Computed values

Q: What does r2SCAN+rVV10 give for rhombohedral Hg2CdTe3 (space group R3m, rhombohedral)?
A: The calculated band gap Eg is 0.0 eV.

Q: What does r2SCAN give for tetragonal Ca2VO3Cl (space group P4/nmm, tetragonal)?
A: The volumetric mass density is 3.55 g/cm^3, the formation energy ΔEcp relative to the most competing phases is 41 meV atom⁻¹, the cohesive energy is 5.57 eV/atom and the electronic density of states at the Fermi level N(EF) is 0.15 per eV per atom.

Q: What does r2SCAN give for rhombohedral GdRh3PdPb (space group R3m, rhombohedral)?
A: The heat of formation is -0.3 eV/atom.

Q: What does r2SCAN give for hexagonal LiGdIn (space group P6_3/mmc, hexagonal)?
A: The volumetric mass density is 6.34 g/cm^3, the formation energy ΔEcp relative to the most competing phases is 36 meV atom⁻¹, the cohesive energy is 3.07 eV/atom and the electronic density of states at the Fermi level N(EF) is 0.49 per eV per atom.

Task: estimate the DD-RSH-CAM result for w-aluminium nitride.
Answer: calculated band gap Eg 6.5 eV
As measured, AlN (P63mc) has a band gap of 6.2 eV (adamantine, 300 K).

Task: estimate the HSE06 result for orthorhombic LiCuThSe3 (space group Cmcm, orthorhombic).
Answer: calculated band gap Eg 2.2 eV

Q: What does r2SCAN give for MnVF6 (space group R-3)?
A: The atomic volume is 13 A^3/atom.

Q: What does r2SCAN give for Ag3VO4 (space group I-42m)?
A: The atomic volume is 15 A^3/atom.
When Ag3VO4 (C2/c) is measured, the volume is 14.55 Å³/atom (153 K, diffraction).

Q: What does r2SCAN give for ScW(BO3)2 (space group R-3)?
A: The atomic volume is 10 A^3/atom.

Q: What does r2SCAN+D4 give for As3O3Br3 (space group P-31m)?
A: The atomic volume is 26 A^3/atom.

Q: What does r2SCAN+rVV10 give for monoclinic Mn2CrI3Br4 (space group C2/m, monoclinic)?
A: The atomic volume is 32 A^3/atom.

Task: estimate the r2SCAN result for tetragonal CsRhAgAs (space group P4/nmm, tetragonal).
Answer: magnetization M 0.0 μ_B/atom

Task: estimate the evGW0 result for trigonal Mg2ZrBr6 (space group P3m1, trigonal).
Answer: calculated band gap Eg 1.8 eV

Task: estimate the r2SCAN+rVV10 result for tetragonal K4Ru2OCl10 (tetrapotassium decachloro-μ-oxodiruthenate) (space group I4/mmm, tetragonal).
Answer: magnetization M 0.0 μ_B/atom

Q: What does PBE give for orthorhombic La3W2N7 (space group Fmm2, orthorhombic)?
A: The volumetric mass density is 8.67 g/cm^3 and the cohesive energy is 6.61 eV/atom.

Task: estimate the r2SCAN result for the cubic La3Al (111) surface (space group Pm-3m, cubic).
Answer: work function 3.0 eV

Q: What does r2SCAN+U give for cubic La2MnGeO6 (space group Fm-3m, cubic)?
A: The volumetric mass density is 6.86 g/cm^3 and the formation energy ΔEcp relative to the most competing phases is 74 meV atom⁻¹.

Q: What does r2SCAN give for orthorhombic LaPtIn2 (space group Cmcm, orthorhombic)?
A: The magnetization M is 0.0 μ_B/atom.

Task: estimate the GW (G0W0 from r2SCAN) result for monoclinic Sr2LuNbO6 (space group P2_1/c, monoclinic).
Answer: calculated band gap Eg 5.3 eV

Task: estimate the HSEsol result for monoclinic Cs2BiInBr6 (space group P2_1/c, monoclinic).
Answer: calculated band gap Eg 1.7 eV

Q: What does r2SCAN+D4 give for IrTeBr (space group Pmmn)?
A: The atomic volume is 26 A^3/atom.

Task: estimate the r2SCAN+rVV10 result for monoclinic K2Mo5O15 (space group P2_1/m, monoclinic).
Answer: modulus of rigidity 43 GPa and elastic modulus 107 GPa

Task: estimate the PBEsol result for cubic Ag3Sb (space group Pm-3n, cubic).
Answer: calculated band gap Eg 0.0 eV
When Ag3Sb (phase not stated) is measured, the band gap is 0 eV (metallic, no gap).

Task: estimate the r2SCAN result for hexagonal Gd2Ga3Ge (space group P-6m2, hexagonal).
Answer: magnetization M 0.0 μ_B/atom

Task: estimate the HSE06 result for hexagonal Cs3BO3 (cesium orthoborate) (space group P6_3/m, hexagonal).
Answer: calculated min. direct gap 3.08 eV

Q: What does r2SCAN give for U9N8 (space group C2/m) (remark: the magnetic order is undecided)?
A: The magnetization M is 0.0 μ_B/atom.

Task: estimate the r2SCAN with independent particles and G0W0's gap result for monoclinic BaSi5PN9 (space group Cm, monoclinic) (gap: G0W0, wavelength: 589, thickness: 500).
Answer: spread in the absorption edge across light polarizations 0.30 eV, linear absorption coefficient at a wavelength of 589 nm 0.00 per μm, ε∞ (IPA) 3.80 and constringence 53.2

Q: What does HSE06 give for monoclinic Y2Pd3Te3 (space group Cc, monoclinic)?
A: The calculated band gap Eg is 1.1 eV.

Q: What does PBE give for tetragonal AgAlO2 (silver aluminum oxide) (space group I-42d, tetragonal)?
A: The volumetric mass density is 5.29 g/cm^3, the formation energy ΔEcp relative to the most competing phases is 79 meV atom⁻¹ and the cohesive energy is 4.91 eV/atom.

Task: estimate the r2SCAN result for orthorhombic Ca5Pt3Au2 (space group Cmcm, orthorhombic).
Answer: volumetric mass density 8.28 g/cm^3, formation energy ΔEcp relative to the most competing phases 3 meV atom⁻¹ and electronic density of states at the Fermi level N(EF) 0.32 per eV per atom

Q: What does r2SCAN give for tetragonal NaNiF2 (space group P4/mmm, tetragonal)?
A: The maximum local moment m_max is 1.08 Bohr magnetons, the μ_0M_s is 0.00 T and the magnetic energy difference ΔE = E_other − EFM (lowest-energy other order) is -63 meV per magnetic atom.

Q: What does r2SCAN give for tetragonal CsUOCl4 (space group P4/mcc, tetragonal)?
A: The maximum local moment m_max is 0.92 Bohr magnetons, the μ_0M_s is 0.00 T and the magnetic energy difference ΔE = E_other − EFM (lowest-energy other order) is -8 meV per magnetic atom.